First-principles data

As measured, Cs2NaYCl6 (Fm-3m) has a volume of 30.97 Å³/atom (diffraction). Calculations on Cs2NaYCl6 (Fm-3m) with DFT-r2SCAN yield a volume of 30.9 Å³ per atom. With GFN1-xTB (tight binding), we obtain for GaB3P4 (No. 215) (remark: without LO-TO splitting) a top optical phonon of 648 cm⁻¹. With PET-OMat-S (machine-learned potential), we obtain for double perovskite Ba2ScNbO6 a volume of 14.5 Å³ per atom. With DFT-PBE, we obtain for YBaCuFeO5 (No. 99) ((001) biaxial strain, ε = -1%) (remark: doubtful) a spin polarisation near the Fermi level of -14.61 % and a mean in-plane stress, positive in tension of -3.283 GPa.